First-principles data

Q: What does PBEsol give for CdZn2Mg3S3Se3 (P31m, #157) ([0001] axis strained uniaxially by +2.4%)?
A: The wavenumber of the lowest-lying optical phonon at the Brillouin zone centre (negative if imaginary) is 62.32 1/cm, the mean electronic dielectric constant ε_∞ is 5.595 and the mean long-wavelength refractive index is 2.365.

Task: estimate the PET-OMat-S (machine-learned potential) result for Ru3Pt2CoFe2 (Pmm2, #25).
Answer: wavenumber of the lowest-lying optical phonon at the Brillouin zone centre (negative if imaginary) 93.95 1/cm

Q: What does PET-MAD-S 1.6 (machine-learned potential) give for an ultrathin sheet of SiSSe?
A: The wavenumber of the lowest-lying optical phonon at the Brillouin zone centre (negative if imaginary) is 171.2 1/cm.

Q: What does PBEsol give for Sn3S2Se (Immm)?
A: The wavenumber of the lowest-lying optical phonon at the Brillouin zone centre (negative if imaginary) is -32.72 1/cm.

Measurements on Al2GaN3 (alloy, P63mc) find a refractive index of 2.176 (film, in the basal plane, prism coupling at 632.8 nm).
Q: What does PBEsol give for Al2GaN3 (P-3m1, #164)?
A: The wavenumber of the lowest-lying optical phonon at the Brillouin zone centre (negative if imaginary) is 168.2 1/cm, the mean electronic dielectric constant ε_∞ is 5.905, the mean long-wavelength refractive index is 2.430 and the n_e − n_o is 0.004.

Task: estimate the PET-OMat-S (machine-learned potential) result for VNbCN (Pmm2, #25).
Answer: wavenumber of the lowest-lying optical phonon at the Brillouin zone centre (negative if imaginary) 216.7 1/cm

Q: What does MACE-MPA-0 (machine-learned potential) give for Cs2PdI6 (I4/mmm) (-1% biaxial strain in the (001) plane)?
A: The wavenumber of the lowest-lying optical phonon at the Brillouin zone centre (negative if imaginary) is -27.72 1/cm.

Q: What does PBEsol give for GeSi3O8 (Immm, #71) (under +4.5% shear between [010] and [100])?
A: The wavenumber of the lowest-lying optical phonon at the Brillouin zone centre (negative if imaginary) is 196.5 1/cm.

Task: estimate the MACE-MPA-0 (machine-learned potential) result for Sn2GeSiO8 (I-4, #82).
Answer: wavenumber of the lowest-lying optical phonon at the Brillouin zone centre (negative if imaginary) 90.12 1/cm

Task: estimate the PET-OMat-S (machine-learned potential) result for GaAl2Sb3 (P3m1).
Answer: wavenumber of the lowest-lying optical phonon at the Brillouin zone centre (negative if imaginary) 43.93 1/cm

Task: estimate the PBEsol result for CdCuMg2 (Fm-3m, #225).
Answer: wavenumber of the lowest-lying optical phonon at the Brillouin zone centre (negative if imaginary) 81.82 1/cm

Q: What does r²SCAN+D4 give for CdZn2Mg3Se6 (P31m, #157)?
A: The wavenumber of the lowest-lying optical phonon at the Brillouin zone centre (negative if imaginary) is 50.37 1/cm.

Q: What does PBE give for Al3AsSb2 (P3m1, #156)?
A: The wavenumber of the lowest-lying optical phonon at the Brillouin zone centre (negative if imaginary) is 47.31 1/cm.

Q: What does PET-OMat-S (machine-learned potential) give for AlGaIn4N6 (P3m1, #156)?
A: The wavenumber of the lowest-lying optical phonon at the Brillouin zone centre (negative if imaginary) is 52.54 1/cm.

Task: estimate the MACE-MPA-0 (machine-learned potential) result for VZrN2 (P-6m2, #187).
Answer: wavenumber of the lowest-lying optical phonon at the Brillouin zone centre (negative if imaginary) 148.2 1/cm

Q: What does rev-vdW-DF2 give for CdSnO2 (P4mm)?
A: The wavenumber of the lowest-lying optical phonon at the Brillouin zone centre (negative if imaginary) is 111.7 1/cm.

Q: What does PET-MAD-S 1.6+D3(BJ) (machine-learned potential) give for SnO2 (P6_222, #180)?
A: The wavenumber of the lowest-lying optical phonon at the Brillouin zone centre (negative if imaginary) is -108.1 1/cm.

Q: What does LDA give for an ultrathin sheet of ReMoS4 (both in-plane lattice constants changed by +1%)?
A: The wavenumber of the lowest-lying optical phonon at the Brillouin zone centre (negative if imaginary) is 112.6 1/cm.

Task: estimate the MACE-MPA-0 (machine-learned potential) result for Ge2ScSb3Se8 (C222, #21).
Answer: wavenumber of the lowest-lying optical phonon at the Brillouin zone centre (negative if imaginary) -101.5 1/cm

Q: What does PBEsol give for Li2TaNbO6 (R-3) (-1.2% uniaxial strain along [0001])?
A: The wavenumber of the lowest-lying optical phonon at the Brillouin zone centre (negative if imaginary) is -84.06 1/cm, the mean electronic dielectric constant ε_∞ is 5.904, the mean long-wavelength refractive index is 2.430 and the n_e − n_o is 0.091.

Q: What does MACE-MPA-0 (machine-learned potential) give for TaBaO3 (Pm-3m, #221)?
A: The wavenumber of the lowest-lying optical phonon at the Brillouin zone centre (negative if imaginary) is 107.7 1/cm.

Task: estimate the r2SCAN result for GaIn5As5Sb (P3m1, #156).
Answer: wavenumber of the lowest-lying optical phonon at the Brillouin zone centre (negative if imaginary) 26.14 1/cm

Q: What does PBEsol give for defect chalcopyrite Al2CdSe4 ((001) in-plane biaxial strain of +2.4%)?
A: The wavenumber of the lowest-lying optical phonon at the Brillouin zone centre (negative if imaginary) is 63.76 1/cm, the mean electronic dielectric constant ε_∞ is 6.440 and the mean long-wavelength refractive index is 2.538.

Task: estimate the MACE-MPA-0 (machine-learned potential) result for Nb3Ta2N5 (Immm, #71).
Answer: wavenumber of the lowest-lying optical phonon at the Brillouin zone centre (negative if imaginary) -130.0 1/cm

Task: estimate the PET-OMAD-S (machine-learned potential) result for GaScN2 (R-3m, #166) (lattice parameters set to ScAlN2 values).
Answer: wavenumber of the lowest-lying optical phonon at the Brillouin zone centre (negative if imaginary) 165.7 1/cm

Task: estimate the SevenNet-0+D3(BJ) (machine-learned potential) result for CaSrZr2O6 (Cmmm).
Answer: wavenumber of the lowest-lying optical phonon at the Brillouin zone centre (negative if imaginary) -109.3 1/cm

Q: What does PET-OMAD-S (machine-learned potential) give for InB5N3As3 (Cm, #8)?
A: The wavenumber of the lowest-lying optical phonon at the Brillouin zone centre (negative if imaginary) is 127.9 1/cm.

Q: What does SevenNet-0 (machine-learned potential) give for Ga2Pb2Au (Aea2, #41)?
A: The wavenumber of the lowest-lying optical phonon at the Brillouin zone centre (negative if imaginary) is 28.07 1/cm.

Q: What does LDA give for an ultrathin sheet of GaInSSe?
A: The wavenumber of the lowest-lying optical phonon at the Brillouin zone centre (negative if imaginary) is 50.35 1/cm.

Task: estimate the PBE result for MoWN2 (P-3m1, #164).
Answer: wavenumber of the lowest-lying optical phonon at the Brillouin zone centre (negative if imaginary) 80.40 1/cm

Q: What does Tersoff (force field) give for Ge3Si (P3m1, #156) (under +3.6% shear between [1-100] and [0001])?
A: The wavenumber of the lowest-lying optical phonon at the Brillouin zone centre (negative if imaginary) is 117.5 1/cm.

Q: What does PBE give for Au3K3Sb2 (R-3m, #166) ([0001] axis strained uniaxially by -0.75%)?
A: The wavenumber of the lowest-lying optical phonon at the Brillouin zone centre (negative if imaginary) is 27.67 1/cm.